DFT (r2SCAN) predicts that Fe3Ir8 in C2/m has a density of states within about 0.4 eV of the Fermi level of 0.761 states/eV per atom, a spin polarisation near the Fermi level of 0.09 % and a largest spin moment on one atom of 3.083 μB. DFT (r2SCAN) gives BaCuAuP4 in Fdd2 a density of 5.593 g/cm³, a mean distance to the nearest neighbour of 2.379 Å, a lattice constant a of 6.372 Å, a lattice constant b of 8.768 Å, a lattice constant c of 22.18 Å and a mean distance from Au to its 2 nearest neighbours of 2.358 Å. DFT (PBEsol) predicts that YPt3Ni2 in P6/mmm has a density of states within about 0.4 eV of the Fermi level of 0.856 states/eV per atom. hybrid DFT (HSE06) gives substitutional gallium on the boron site (Ga_B) (site 2 of 2) in Al2B3N5 in I-4m2 (Ga doping level: 6.67%) a computed widest gap near the Fermi level of 3.835 eV and a computed gap between filled and empty levels of 3.835 eV. hybrid DFT (HSE06) predicts that neutral aluminum on the zirconium site (Al_Zr) in Zr2AlN in R-3m (52-atom supercell, elemental reference states) (remark: doubtful: it includes the strain energy of another functional's geometry) has a defect formation energy of 2.18 eV. DFT (r2SCAN) predicts that a (110) film of BaPdS2 (about 11 Å thick, with Sr for the outermost Ba) has an electron affinity of 3.25 eV. DFT (PBEsol) gives Ti2PdCu2 in P4/nmm a volume of 13.9 Å³ per atom. mBEEF predicts that the (010) face of Pd6AuSb2 in C2/m (film 8.3 angstroms in thickness) has a density of states within about 0.2 eV of the Fermi level of 0.484 states/eV per atom. DFT (r2SCAN) gives Sr2CaPt7Si2 in C2/m a density of states within about 0.4 eV of the Fermi level of 0.333 states/eV per atom. hybrid DFT (HSE06) predicts that Zr2Zn2GaAl in P-6m2 has a density of states within about 0.2 eV of the Fermi level of 0.276 states/eV per atom. MS0 gives Nb12AlSi5C6 in P-62m (remark: doubtful: the average over energy may be far from the value at the Fermi level itself, and can even change the other way) a density of states within about 0.4 eV of the Fermi level of 0.370 states/eV per atom. rVV10 gives the (001) face of uranium dodecaboride in Fm-3m (film 3.7 angstroms in thickness) a density of states within about 0.2 eV of the Fermi level of 0.669 states/eV per atom. DFT (r2SCAN) gives a (100)-cut slab of Hf2Co2In (approximately 7 Å thick, indexed in the ordered unit cell, with Ir on the outermost Co sites) a work function of 3.93 eV. r2SCAN+SOC gives a (0001)-cut slab of MnIr2Al4 (approximately 13 Å thick, indexed in the ordered unit cell, with In on the outermost Al sites) a density of states within about 0.2 eV of the Fermi level of 0.367 states/eV per atom, a largest spin moment on one atom of 3.541 μB and a largest orbital moment on one atom, in size of 0.025 μB. LDA+SOC predicts that the (110) face of MgZrRhIn in F-43m (film 9.3 angstroms in thickness) has a surface energy of 1.65 J/m². MACE-MPA-0 (machine-learned potential) gives Ba5Zn4Ga in P4/mmm (remark: without LO-TO splitting) a top optical phonon of 104 cm⁻¹. hybrid DFT (HSE06) predicts that cubic palladium diselenide has a computed band gap of 0.00 eV. Measurements on PdSe2 (Pbca) find a band gap of 0.4 eV (powder, resistivity). r2SCAN+SOC predicts that the (001) surface of ZrAg4 in Immm (21.8 Å film) has a work function of 3.43 eV. PET-OMat-S (machine-learned potential) predicts that the (0001) face of Rh3Ga2Al2 in R-3m (film 20.2 angstroms in thickness) has a surface energy of 1.00 J/m². r2SCAN+SOC predicts that TaNbGe in Pnma has a density of states within about 0.4 eV of the Fermi level of 0.350 states/eV per atom. r2SCAN+D3(BJ)-ATM gives substitutional germanium on the tin site (Ge_Sn) in Ti3Sn in Pm-3m (1 in every 8 substituted) a density of states within about 0.4 eV of the Fermi level of 1.296 states/eV per atom. hybrid DFT (HSE06) predicts that the (010) surface of NbVO5 in P21/m (9.2 Å film) has a computed smallest direct gap of 3.176 eV. TM predicts that Fe substituting for Mn in CaMn2Bi2 in P-3m1 (1 in 12) (remark: doubtful: the moment doesn't fit the electron count, so bands are partly filled on this k-mesh) has a net spin moment of the cell of 7.33 μB and a largest spin moment on one atom of 4.082 μB. DD-r2SCANH predicts that Hf2ZrTi2S10 in P-3m1 has a computed widest gap near the Fermi level of 1.107 eV and a computed gap between filled and empty levels of 1.107 eV. HSE06+D3 gives NaAlP2Se6 in C2 a mean spacing of the layers of 6.929 Å. PET-MAD-S 1.6 (machine-learned potential) predicts that substitutional gallium on the aluminum site (Ga_Al) (next to 4 P) in Al4NP3 in Amm2 (1 in every 24 substituted) has a substitution energy of 0.36 eV. DFT (r2SCAN) gives Ti5NbC3N3 in P3m1 a lattice constant a of 3.042 Å and a lattice constant c of 14.99 Å. DFT (PBEsol) gives Zr3Hf2TiGe2P in Amm2 a computed band gap of 0.00 eV. vdW-DF-C09 predicts that the (001) surface of Hf2Ni3Cu4 in C2/m (6.0 Å film) has a work function of 4.77 eV. DFT (PBEsol) predicts that YRh4Ga2Al in R-3m (remark: without LO-TO splitting) has a top optical phonon of 362 cm⁻¹. MS-PBEl gives the (101) surface of Ba2Rh in P42/mnm (7.7 Å film) (remark: doubtful: it includes the strain energy of another functional's geometry) a surface energy of 0.37 J/m². hybrid DFT (HSE06) predicts that the (10-10) surface of Sc3RuPt2 in P-3m1 (3.9 Å film) (remark: doubtful: it includes the strain energy of another functional's geometry) has a surface energy of 1.78 J/m².